First-principles data

G0W0+BSE run on scheelite-type WBaO4 (space group I41/a), -3% biaxial strain in the (001) plane finished: binding energy of the first direct exciton = 2.046 eV, excitation energy of the lowest-lying bright excitonic state = 5.881 eV, RI at 589 nm (incl. excitons) = 1.858; vs experiment: unstrained WBaO4 (I41/a): refractive index = 1.84
SCAN run on AlInSe3 (space group C2/m) (remark: doubtful: it includes the strain energy of another functional's geometry) finished: heat of formation = -0.73 eV per atom